Computed values

GGA-PBE gives BaTi3O6 (P4/mmm, #123) (remark: doubtful) a density of states within about 0.2 eV of the Fermi level of 0.514 states/eV per atom, a spin polarisation near the Fermi level of 72.45 % and a largest spin moment on one atom of 1.440 μB. GGA-PBEsol predicts that Sn2HfGeSi2N8 (Cm, #8) (-1.6% uniaxial strain along [001]) has a longest distance from Hf to its first shell of neighbours of 2.218 Å and a mean transverse strain of 0.344 %. GGA-PBE predicts that SrMn2O4 (C2/c, #15) has a volume of 13.5 Å³/atom. GGA-PBE predicts that InGaN2 (Cm, #8) (remark: doubtful: it includes the strain energy of another functional's geometry) has a formation energy of -0.13 eV/atom. r2SCAN+rVV10 predicts that TaNb2ReS8 (P2/m) has a density of states within about 0.4 eV of the Fermi level of 0.464 states/eV per atom. GFN1-xTB (tight binding) predicts that GeSi5N8 (Pm, #6) (-3.6% biaxial strain in the (001) plane, other dimensions held) has a hole mass (harmonic mean over directions) of 1.975 m_e, an energy relative to the unstrained cell of 42.91 meV/atom and a mean in-plane stress, positive in tension of -17.66 GPa. LDA gives CuS (P4_2/mmc, #131) (+1% uniaxial strain along [110]) a volume of 17.0 Å³/atom. In experiments on unstrained CuS (P63/mmc), the volume is 17.01 Å³/atom (diffraction). GGA-PBEsol gives TaCu (P4/mmm, #123) a bulk modulus of 208 GPa. HSE06@PBE gives MgAl2ZrO6 (R32, #155) (at 1.5 GPa) a calculated smallest direct gap of 5.632 eV. GGA-PBE gives PdIrGe (P4/nmm) (on the lattice of PdNiGe) a resistivity times mean free path, ρλ (along c) of 15.71 10⁻¹⁶ Ω m². GGA-PBE gives NiAl (P213) a volume of 12.4 Å³/atom. When NiAl (Pm-3m) is measured, the volume is 11.96 Å³/atom (diffraction). SevenNet-0 (machine-learned potential) predicts that InGaSn2O6 (R3, #146) has an elastic constant C44 of 45.44 GPa, a Poisson's ratio (Hill average) of 0.353, a longitudinal speed of sound in a polycrystal of 5.514 km/s, a transverse speed of sound in a polycrystal of 2.625 km/s and an elastic Debye temperature of 373.3 K. MEAM (force field) gives CoNiAl2 (Cmmm) (+0.5% biaxial strain in the (001) plane) (remark: doubtful: it relaxed to a cell whose proportions differ from the given one's by over 8%) a volume of 12.0 Å³/atom. LDA predicts that stannite-type Cu2HgSiTe4 (-3.6% biaxial strain in the (001) plane) has an energy relative to the unstrained cell of 14.86 meV/atom and a mean in-plane stress, positive in tension of -2.521 GPa. r²SCAN predicts that CaLaAuSi3 (Amm2, #38) (-0.75% biaxial strain in the (001) plane) (remark: doubtful) has a density of states within about 0.4 eV of the Fermi level of 0.361 states/eV per atom and an energy relative to the unstrained cell of 1.249 meV/atom. r²SCAN gives a freestanding sheet of PtZrTiS6 (on the lattice of HfZrTiS6) an electron affinity of 5.37 eV.